ScNbGe2 [Pmn21, No. 31], -0.75% biaxial strain parallel to (100) / MACE-MPA-0 (machine-learned potential) / volume 17.6 Å³ per atom
Ag2Li3F5 [I4/mmm, No. 139] / LDA / volume 9.9 Å³ per atom
KNaH4N2 [Pm, No. 6], at 3 GPa / PBE / volume 10.8 Å³ per atom
NbW3S4Se4 [Pm], +1.5% uniaxial strain along [010] / GFN1-xTB (tight binding) / volume 17.7 Å³ per atom
Pb8S2Se3Te3 [Pmm2, No. 25], uniaxial strain ε = +1% along [001] / GFN1-xTB (tight binding) / volume 28.1 Å³ per atom
orthorhombic lithium manganese(III) oxide / r2SCAN / volume 9.1 Å³ per atom; vs lab value: volume 9.23 Å³/atom (diffraction)
WN [P63/mmc], at 8 GPa / PBE / volume 10.0 Å³ per atom; vs lab value: WN (P-6m2) at ambient pressure: volume 10.23 Å³/atom (diffraction)
Pb2TiSnO6 [P4/mmm, No. 123], P4/mmm ordered phase, 33% dissimilar pairs / optB88-vdW / volume 13.4 Å³ per atom
SnSi9C2 [Cm] / PET-OMat-S (machine-learned potential) / volume 17.5 Å³ per atom
L11 CoPt, spin polarization neglected / PBEsol / volume 12.7 Å³ per atom; vs lab value: CoPt (P4/mmm): volume 13.34 Å³/atom (diffraction)
V6PtSi [Pm-3, No. 200] / PET-OMat-S (machine-learned potential) / volume 13.4 Å³ per atom
HfRh3 [Pm-3m], -1.2% biaxial strain in the (001) plane / rev-vdW-DF2 / volume 15.0 Å³ per atom; vs lab value: unstrained HfRh3 (Pm-3m): volume 14.96 Å³/atom (diffraction)
MnTe [Cmcm], -3% uniaxial strain along [010] / MACE-MPA-0 (machine-learned potential) (remark: doubtful: it relaxed to a cell whose proportions differ from the given one's by over 8%) / volume 23.8 Å³ per atom; vs lab value: unstrained MnTe (P63/mmc): volume 24.89 Å³/atom (diffraction)
Cu2OSe [P-4m2], +1.6% biaxial strain in the (001) plane / PBE / volume 15.9 Å³ per atom
Co2PtNiGe8 [C2/m, No. 12] / PET-OMat-S (machine-learned potential) / volume 16.1 Å³ per atom
In8TeSSe6 [R3m, No. 160], -1% biaxial strain parallel to (0001) / PBE+D3(BJ) / volume 29.4 Å³ per atom
Mg4GeSiO8 [P3m1, No. 156], +3% biaxial strain parallel to (0001) / rigid-ion Morse (force field) / volume 11.6 Å³ per atom
BeCo2O3 [Imm2, No. 44] / MACE-MPA-0 (machine-learned potential) (remark: not the ground state) / volume 10.3 Å³ per atom
BaSrNiWO6 [F-43m] / r2SCAN / volume 12.7 Å³ per atom
beta-Sn3N4 [P63/m] / MACE-MPA-0+D3(BJ) (machine-learned potential) / volume 16.8 Å³ per atom
CaCu2O4 [I41/a], -3% biaxial strain in the (001) plane / MACE-MPA-0 (machine-learned potential) / volume 11.0 Å³ per atom
YTaB4 [Pmmm, No. 47] / PBEsol / volume 10.2 Å³ per atom
NaCl-type potassium iodide, uniaxial strain ε = -1.5% along [110] / PBEsol / volume 42.9 Å³ per atom; vs lab value: unstrained KI (Fm-3m): volume 44.09 Å³/atom (diffraction)
Li2TaVO6 [R-3, No. 148] / CHGNet 0.3.0 (machine-learned potential) / volume 10.3 Å³ per atom